Calculated properties

compound  symmetry  case  method  remark  computed E$_{g}$ (direct) [eV]  observed
CdI2-type MgI$_{2}$  -  ε$_{biax}$ = -2% in the (0001) plane  HSE06  -  4.870  -
W$_{2}$ScCuO$_{8}$  P2  -  LDA  -  1.037  -
Zn$_{2}$Cd$_{3}$S$_{3}$Se$_{2}$  Cm  +2.25% [001] uniaxial strain  r²SCAN  -  1.417  -
HgPbS$_{2}$  P3m1  -  HSE06@PBE  -  1.624  -
ZnSn$_{2}$O$_{3}$  C2/m  -  HSE06@PBE  -  2.369  -
Si$_{5}$GeN$_{8}$  Pm  under uniaxial strain of +2.4% in the [010] direction, other dimensions fixed  GFN1-xTB (tight binding)  -  3.953  -
Ga$_{3}$P$_{2}$As  P3m1  ε$_{biax}$ = +0.8% in the (0001) plane  LDA+SOC  -  0.956  -
TiO$_{2}$  P4$_{2}$/nmc  -  PBE0  -  4.846  TiO2 (anatase, I41/amd): smallest direct gap 3.98 eV (experiment quoted from earlier work)
GaRbF$_{4}$  I$\bar{4}$m2  -  HSE06@PBE  -  7.623  -
4H-SiC  P6$_{3}$mc  10 GPa  GW (G0W0 from PBEsol)  -  4.375  SiC (cubic, F-43m) at ambient pressure: smallest direct gap 6.0 eV (300 K)
Ge2Sn3O10  Cmmm  -  PBEsol  -  0.459  -
InGaN2  P-4m2  -  RPBE  doubtful: the gap is so narrow that the bands may be crossed or inverted  0.132  In0.5Ga0.5N (alloy, wurtzite, P63mc): band gap 1.75 eV (film, 295 K, optical absorption)
SrIBr  P4/nmm  -  PW91  -  3.292  SrIBr (Pnma): optical gap 5.7 eV (78 K)
Mo$_{2}$S$_{3}$Se  -  free-standing 2D crystal  HSE06@PBE  -  2.259  -
Al$_{5}$YN$_{6}$  P3m1  -  r²SCAN  -  2.994  -
α-CsPbI3  Pm-3m  -  LDA  -  1.002  -
Al$_{2}$GaP$_{3}$  I$\bar{4}$m2  ε$_{biax}$ = -2% in the (100) plane  PBE0@PBE  -  3.008  -
Sn$_{2}$GeTe$_{3}$  P$\bar{3}$m1  -  PBEsol  doubtful: the gap is so narrow that the bands may be crossed or inverted  0.095  -
AlGa$_{2}$P$_{2}$As  P3m1  6 GPa  GW (G0W0 from PBE)  -  2.550  -
Mg$_{3}$Pb$_{3}$S$_{2}$Se$_{4}$  P4mm  -  HSE06  -  1.598  -
HfCuNaSe$_{3}$  Pnma  +2.4% [001] uniaxial strain  optB88-vdW  -  0.444  unstrained HfCuNaSe3 (P21/m): band gap 1.3 eV (powder, diffuse reflectance)
zinc-blende BP  F-43m  -3% uniaxial strain along [111]  HSE06@PBE  -  3.956  BP (F-43m): smallest direct gap 4.25 eV (film, photo- and electroreflectance)
orthorhombic SiS2  Ibam  -  GW (G0W0 from PBE)  -  4.868  -
wurtzite CdS  P63mc  +2% biaxial strain in the (10-10) plane  PBEsol  -  0.934  unstrained CdS (P63mc): band gap 2.4 eV (295 K)